Calculated properties

Co2SbAsS2 [P21], +2% uniaxial strain along [001]
functional: HSE06
remark: without LO-TO splitting
top optical phonon: 398 cm-1

wolframite-type nickel molybdate, -1% biaxial strain in the (010) plane
functional: MACE-MPA-0 (machine-learned potential)
remark: not the ground state; without LO-TO splitting
top optical phonon: 811 cm-1
expt.: unstrained NiMoO4 (P2/c): highest zone-centre phonon = 852 cm⁻¹ (polycrystal, 295 K, Raman spectroscopy)

Cd4CsP2As [P4/mmm], on the lattice of CsMg4P2As
functional: SevenNet-0+D3(BJ) (machine-learned potential)
remark: without LO-TO splitting
top optical phonon: 260 cm-1

SnCa2GeSe4 [P2/m], -2.25% biaxial strain in the (001) plane
functional: MACE-MPA-0 (machine-learned potential)
remark: without LO-TO splitting
top optical phonon: 205 cm-1

GeMoTe3 [R-3]
functional: r²SCAN+rVV10
remark: without LO-TO splitting
top optical phonon: 293 cm-1

CsLaSe2O8 [P-3m1]
functional: BEEF-vdW
remark: without LO-TO splitting
top optical phonon: 901 cm-1

zirconium germanate (ZrGeO4) [I41/amd], +0.5% biaxial strain in the (001) plane
functional: r2SCAN
remark: without LO-TO splitting
top optical phonon: 901 cm-1
expt.: unstrained ZrGeO4 (I41/a): highest zone-centre phonon = 802 cm⁻¹ (powder, Raman spectroscopy)

SrCaHf2N4 (strontium calcium hafnium nitride) [P4mm]
functional: vdW-DF2
remark: without LO-TO splitting
top optical phonon: 715 cm-1